Calculated properties

crystal	symmetry	theory	minimum direct band gap (evGW0) [eV]	observed
KMgP	#129	evGW0 from r²SCAN	3.19	-
Zr7O11N2	P1	evGW0 from r²SCAN	5.02	-
AlSbO4	#65	evGW0 from r²SCAN	5.02	-
K2PtAs2Se6	#147	evGW0 from r²SCAN	2.06	-
TiSnS3	Pnma	evGW0 from r²SCAN	1.14	-
Zn4Ti5SnO16	Cm	evGW0 from r²SCAN	5.10	-
Mg2Si5N8	#9	evGW0 from r²SCAN	5.72	-
LiSi2N3	#36	evGW0 from r²SCAN	8.09	-
NbOBr2Cl	#5	evGW0 from r²SCAN	4.36	-
Ag2CdSiSe3S	#8	evGW0 from r²SCAN	1.91	-
Zn2TaN3	#36	evGW0 from r²SCAN	4.09	-
Ba3SnO4	#31	evGW0 from r²SCAN	4.36	-
Ag2MgGeTe4	I-42m	evGW0 from r²SCAN	0.97	-
Si2Se	#63	evGW0 from r²SCAN	1.05	-
alpha-La2WO6	-	evGW0 from r²SCAN	5.07	-
MgSnF4	#5	evGW0 from r²SCAN	6.45	-
LaP3O9	#20	evGW0 from r²SCAN	9.44	-
wolframite-type MgMoO4	-	evGW0 from r²SCAN	4.84	MgMoO4 (C2/m): band gap 4.97 eV (single crystal, optical absorption edge)
Rb2S2	#189	evGW0 from r²SCAN	4.61	-
AgCdGaTe3	#122	evGW0 from r²SCAN	1.54	-
CsHf2(AsO4)3	#167	evGW0 from r²SCAN	7.94	-
Al2SnO5	#63	evGW0 from r²SCAN	6.67	-
Cd3ZnSe4	#215	evGW0 from r²SCAN	2.01	-
ZnHfN2	#156	evGW0 from r²SCAN	3.79	-